DFT results

At the PBEsol level, H3In (Pm-3m) (remark: doubtful: it includes the strain energy of another functional's geometry) shows a formation energy from the elements of 0.22 eV per atom.
At the HSE06@PBE level, GaAlN2 (P3m1) (-1% uniaxial strain along [0001]) shows a calculated band gap of 4.16 eV.
According to rev-vdW-DF2, PtTe2 (P-3m1) has a frequency of the lowest Γ-point optical mode (negative values denote imaginary frequencies) of 106.9 cm⁻¹.
According to PBE, L21 AuCuZn2 ([111] axis strained uniaxially by +2%) (remark: doubtful) has an E(ε) − E(0) of 0.620 meV atom⁻¹ and a uniaxial stress σ (positive in tension) of 1.684 GPa.
At the CHGNet 0.3.0 (machine-learned potential) level, Ti3B2Si (P63/mmc) (-0.8% biaxial strain in the (0001) plane) shows a V/N of 13.0 Å³/atom.
According to PBEsol, ordered Ge0.25Si0.75O2 (C2) ((100) biaxial strain, ε = -1.6%) has a lattice constant a of 7.121 Å, a unit-cell parameter b of 6.996 Å, a c lattice constant of 6.898 Å, a ρ of 2.753 g/cm³, a nearest-neighbor distance averaged over all atoms of 1.634 Å and a minimum distance from Ge to its nearest neighbors of 1.741 Å.
At the r2SCAN level, a sheet of BiSc3SeTe5 (remark: doubtful) shows a CBM depth below vacuum of 4.08 eV.
According to PBE, AlGa5P6 (P3m1) ((0001) biaxial strain, ε = +0.5%) has a V/N of 21.0 Å³/atom.
At the MACE-MPA-0 (machine-learned potential) level, GaLu2Mg (Fm-3m) (using the MgLu2Al cell parameters) shows a Hill shear modulus of 27.02 GPa, a Hill Young's modulus EH of 69.04 GPa, an elastic constant C11 of 72.58 GPa, an elastic constant C12 of 41.26 GPa, an elastic constant C44 of 38.94 GPa and an isotropic Poisson ratio (VRH) of 0.277.
According to HSEsol, InGaY2N4 (P-42m) has a calculated band gap of 1.53 eV.
At the PBE level, Al6AsP2Sb3 (Cm) ([001] axis strained uniaxially by -1.6%) shows a maximum distance from P to its first-shell neighbors of 2.481 Å and a mean transverse strain ε_trans of 0.407 %.
According to r2SCAN, ordered Hf0.5Ti0.5Si (P21/m) (+3.38% shear, axes [010] and [100]) has a mean density of states in a window of roughly ±0.2 eV centred on EF of 0.256 states/eV per atom.
According to rev-vdW-DF2, a sheet of ordered SnSe0.5Te0.5 (using the Ge2SeTe cell parameters) has a calculated band gap of 0.00 eV.
According to CHGNet 0.3.0 (machine-learned potential), CsCl-type HgLa ((001) biaxial strain, ε = +1.5%) has a V/N of 30.3 Å³/atom. Experiment gives unstrained HgLa (Pm-3m) a volume of 28.85 Å³/atom (diffraction).
According to r²SCAN+D3(BJ), Mo2ReS8Ta (Pmm2) ((010) biaxial strain, ε = -1%) has a V/N of 17.8 Å³/atom.
At the PBE+D3(BJ) level, SSeSn (C2/m) ([010] axis strained uniaxially by -2.25%) shows a V/N of 23.8 Å³/atom.
According to rev-vdW-DF2, PdSeTe (P3m1) ((11-20) biaxial strain, ε = +2%) has a V/N of 23.4 Å³/atom.
At the r2SCAN level, AgCrS2 (R3m) shows a Hill shear modulus of 32.85 GPa, a Hill Young's modulus EH of 87.45 GPa, an elastic constant C11 of 131.7 GPa, an elastic constant C12 of 49.56 GPa, an elastic constant C13 of 61.82 GPa and an elastic constant C33 of 179.8 GPa.
According to PBE, Ba3NP (Pm-3m) (using the Sr3NP cell parameters) (remark: doubtful) has a mean density of states in a window of roughly ±0.2 eV centred on EF of 0.293 states/eV per atom.
According to HSE06@PBE, Ba2O6PbZr (Fm-3m) has a calculated band gap of 3.57 eV.
At the HSE06@PBE level, GeMgO2 (P21/m) (using the SnMgO2 cell parameters) shows a calculated band gap of 2.83 eV.
At the rev-vdW-DF2 level, Se3SnTeTi (P21/m) shows a V/N of 25.6 Å³/atom.
At the PBE level, ordered Ga0.5Al0.5P0.5Sb0.5 (P3m1) (remark: without LO-TO splitting) shows a top zone-centre optical mode of 364 cm⁻¹.
According to GFN1-xTB (tight binding), ZrPt3Se8 (P2/m) (at 6 GPa) has a mean density of states in a window of roughly ±0.4 eV centred on EF of 0.488 states/eV per atom.
According to PBE, Ba2MnO6Sn (P-3m1) (+1% axial strain along [0001] at fixed cross-section) has a net magnetization of 0.30 Bohr magnetons per atom.
According to PBE, L21 AlRu2Ta has a frequency of the lowest Γ-point optical mode (negative values denote imaginary frequencies) of 168.9 cm⁻¹.
At the PBE level, HfNbSi2 (Pmc21) shows a mean density of states in a window of roughly ±0.2 eV centred on EF of 0.472 states/eV per atom.
According to PBEsol, 4H-BaMnO3 ((11-20) biaxial strain, ε = +3%) (remark: not the ground state) has a net magnetization of 0.60 Bohr magnetons per atom.
At the PBE level, Be3CdHgSe5 (Imm2) ([100] axis strained uniaxially by -2.4%) shows a maximum distance from Hg to its first-shell neighbors of 2.667 Å and a mean transverse strain ε_trans of 0.589 %.
According to optB88-vdW, ordered NbSe0.25Te1.75 (Pm) (remark: doubtful: it includes the strain energy of another functional's geometry) has a formation energy from the elements of -0.53 eV per atom.
According to r2SCAN, Co2KZn9 (P6/mmm) (at p = 6 GPa) has a ρ of 7.202 g/cm³, a nearest-neighbor distance averaged over all atoms of 2.478 Å, a minimum distance from K to its nearest neighbors of 2.740 Å, a maximum distance from K to its first-shell neighbors of 4.255 Å and a change in cell volume of -17.34 %.
At the optB88-vdW level, ordered MoS1.75Se0.25 (P3m1) (at p = 2 GPa) shows a conduction-band effective mass of 0.60 mₑ.